Calculated properties

| Compound | Space group | System | Functional | Remark | Result | experiment |
|---|---|---|---|---|---|---|
| A15 triniobium aluminide | - | uniaxially strained by -0.5% along [001] | DFT-PBEsol | - | density of states within about 0.2 eV of the Fermi level 1.507 states/eV per atom; energy relative to the unstrained cell 0.072 meV/atom; uniaxial stress, positive in tension -0.470 GPa | - |
| PbCdMg3SeTe4 | Cm | - | DD-RSH-CAM | - | computed band gap 2.52 eV | - |
| Th-Pb compound ThPb | Pm-3m | - | DFT-r2SCAN | - | energy of formation -0.29 eV/atom | - |
| TiSn2Pt2Se10 (titanium tin platinum selenide) | P3m1 | uniaxially strained by +2.4% along [1-100] | rev-vdW-DF2 | - | volume 23.3 Å³/atom | - |
| CaCrO3 (calcium chromium oxide) | Pm-3m | - | PBEsol+SOC | not the ground state | density of states within about 0.2 eV of the Fermi level 0.778 states/eV per atom; largest spin moment on one atom 1.622 μB; largest orbital moment on one atom, in size 0.046 μB | CaCrO3 (perovskite, Pnma): ordered moment = 1.2 μB (for Cr, quoted experimental value) |
| Ti15Al6Bi2As (titanium aluminum bismuth arsenide) | Fmmm | lattice parameters set to Ti15In6Bi2As values | rev-vdW-DF2 | - | computed band gap 0.00 eV | - |
| WIn2OF5 | I4mm | - | DFT-r2SCAN | - | volume 18.5 Å³/atom | - |
| V5Tl | Cmmm | - | DFT-HSE06 | without LO-TO splitting | top optical phonon 334 cm-1 | - |
| ordered VPtSe2.5Te1.5 | P3m1 | lattice parameters set to Ta2Pt2Se5Te3 values | r2SCAN+rVV10 | - | net moment 0.21 μB/atom | - |
| In2AgCuS3Te | Cm | - | MACE-MPA-0+D3(BJ) (machine-learned potential) | - | bulk modulus 56 GPa | - |
| Y2Cu2Se (yttrium copper selenide) | P-6m2 | - | OFR2 | - | energy of formation -0.90 eV/atom | - |
| CaCsSbCl6 | P312 | +1% (0001) biaxial strain | DFT-HSE06 | - | lattice constant a 7.179 Å; lattice constant c 7.557 Å; density 2.498 g/cm³; mean distance to the nearest neighbour 2.772 Å; shortest distance from Sb to its first shell of neighbours 2.664 Å; longest distance from Sb to its first shell of neighbours 2.664 Å | - |
| SrNiAgSi (strontium nickel silver silicide) | R3m | - | DFT-PBEsol | - | computed band gap 0.00 eV | - |
| ordered Sn0.5Ge0.5Se0.125S0.125Te0.75 | Pm | +1% (001) biaxial strain | DFT (LDA) | - | computed band gap 0.45 eV | - |
| BaCaBiBr (barium calcium bismuth bromide) | R-3m | lattice parameters set to BaCaSbBr values | SevenNet-0 (machine-learned potential) | - | bulk modulus 32 GPa | - |
| CuAgSbO3 | Pc | - | HSE12s+SOC | - | computed band gap 2.72 eV | - |